DFT results

- GaScInN3 [Imm2, No. 44]: PET-OMAD-S (machine-learned potential) lowest optical phonon at the zone centre (negative if imaginary) -97.17 cm⁻¹
- Li2Mn3TaO8 [C2/m, No. 12]: vdW-DF largest spin moment on one atom 3.558 μB
- TaMoS4, freestanding sheet, +1% uniaxial strain in its plane, at right angles to a shortest lattice vector: DFT (PBEsol) lattice constant a 3.224 Å, lattice constant b 5.663 Å, mean distance to the nearest neighbour 2.416 Å, height between the outermost atoms 3.106 Å, shortest distance from S to its first shell of neighbours 2.409 Å, longest distance from S to its first shell of neighbours 2.458 Å
- ordered Cd0.5Zn0.5O [P3m1, No. 156], +4.5% biaxial strain in the (0001) plane: HSE03 calculated smallest direct gap 1.148 eV
- CuSnO2 [P4mm, No. 99], on the lattice of CdSnO2: vdW-DF-cx density of states within about 0.2 eV of the Fermi level 0.571 states/eV per atom, mean Fermi velocity 2.520 10⁵ m/s
- GeSb2S2Te2, freestanding sheet: r2SCAN meta-GGA (remark: doubtful) ionization potential 6.43 eV
- Sb2O3 [P-421c, No. 114]: DFT (PBEsol) (remark: doubtful) volume 15.2 Å³ per atom [experiment: Sb2O3 (Fd-3m): volume = 17.34 Å³/atom (diffraction)]
- Fe2MnPt3Ni2 [Cmmm]: DFT (PBEsol) net moment 1.43 μB per atom
- WTiS2Se2 [P-6m2, No. 187]: PBE+D3(BJ) energy of formation -0.92 eV per atom
- Sc3InN4 [R-3m]: r2SCAN+D3(BJ) mean electron mass 0.45 electron masses
- Fe9Pt2Co [P4/mmm]: r2SCAN meta-GGA density of states within about 0.4 eV of the Fermi level 0.552 states/eV per atom, spin polarisation near the Fermi level -53.29 %, largest spin moment on one atom 3.051 μB
- AlB5N6 [Amm2, No. 38]: GFN1-xTB (tight binding) (remark: doubtful: it relaxed to a cell whose proportions differ from the given one's by over 8%) volume 10.9 Å³ per atom
- Bi2Te3, freestanding sheet, +1% biaxial strain in its plane: SevenNet-l3i5 (machine-learned potential) (remark: without LO-TO splitting) top optical phonon 137 cm⁻¹
- LaLi2AlO4 [C2/m], at 10 GPa: DFT (PBE) mean electron mass 0.95 electron masses
- CaMn4O8 [R-3m, No. 166]: WC volume 11.6 Å³ per atom
- Bi5Sb3Se12 [Pm]: PW91 (remark: doubtful: it includes the strain energy of another functional's geometry) energy of formation -0.32 eV per atom